Computed values

TaMoS3Te (P2/m)
functional: rVV10
lowest optical phonon at the zone centre (negative if imaginary): 18.15 cm⁻¹

Y2ScAu (Imm2), (010) surface, 5.1 Å film
functional: DFT-LDA
work function: 3.44 eV

Li₂SrGeS₄ (I4̄2m)
functional: r2SCAN meta-GGA
calculated smallest direct gap: 2.478 eV
experiment: band gap 3.75 eV (tetragonal)

indium niobate (P2/c)
functional: HSE06 hybrid DFT
calculated widest gap near the Fermi level: 4.868 eV
calculated gap between filled and empty levels: 4.868 eV

cubic strontium nickelate, neutral missing strontium atom, 40-atom host supercell, chemical potentials taken from the elemental phases
functional: DFT (PBEsol)
remark: doubtful
defect formation energy: 8.39 eV

Ga₆AlAs₄Sb₃ (Cm), silicon on the antimony site (site 3 of 3), on 1 of 9 sublattice sites
functional: MACE-MPA-0 (machine-learned potential)
substitution energy: 0.37 eV

Co₂Ga₂Sn (P3̄m1)
functional: DFT (PBEsol)
density of states within about 0.4 eV of the Fermi level: 0.732 states/eV per atom
shear modulus (Hill average): 62.09 GPa
Young's modulus (Hill average): 163.0 GPa
elastic constant C11: 231.4 GPa
elastic constant C12: 107.5 GPa
elastic constant C13: 83.98 GPa

Pd₅Ag₄ (I4/mmm), (100) surface, t_film = 16.8 Å
functional: r2SCAN meta-GGA
mean distance to the nearest neighbour: 2.773 Å
distance between the film's outermost nuclei: 15.64 Å
shortest distance between two atoms: 2.725 Å

GeSi₂ (Fmmm), arsenic on the germanium site (next to 2 Ge and 2 Si), on 1 of 12 sublattice sites
functional: vdW-DF2
remark: doubtful: it includes the strain energy of another functional's geometry
substitution energy: 0.39 eV

epsilon-indium sulfide
functional: r²SCAN+D4
calculated widest gap near the Fermi level: 1.090 eV
calculated gap between filled and empty levels: 1.090 eV
experiment: In2S3 (beta, tetragonal, I41/amd): band gap 2.0 eV (single crystal, optical absorption)

Co2ZnSi, (110) film, about 11 Å thick (on the ordered crystal's own axes), with Ni for the outermost Co
functional: DFT (PBEsol)
remark: doubtful
largest spin moment on one atom: 0.121 μB

CoCu₂ (P6̄m2), (112̄0) surface, t_film = 7.4 Å
functional: HSE06 hybrid DFT
net moment: 0.66 μB per atom

LaAg₂Zn (R3̄m), (101̄0) surface, t_film = 7.9 Å
functional: EV93
remark: doubtful: the cells may differ in a second way, such as a distortion that only some of them made, so their differences needn't come from the stated change
work function: 2.79 eV

magnesium germanide (P6̄2m), (101̄0) surface, t_film = 18.5 Å
functional: DFT (PBEsol)
density of states within about 0.2 eV of the Fermi level: 0.247 states/eV per atom

Pt3Ni5 (P4/mmm)
functional: DFT (PBEsol)
lattice constant a: 2.654 Å
lattice constant c: 13.95 Å
density: 14.86 g/cm³
mean distance to the nearest neighbour: 2.520 Å
shortest distance between two atoms: 2.435 Å

Y₄PdAg₂Ga (R3̄m)
functional: DFT (PBEsol)
volume: 22.2 Å³ per atom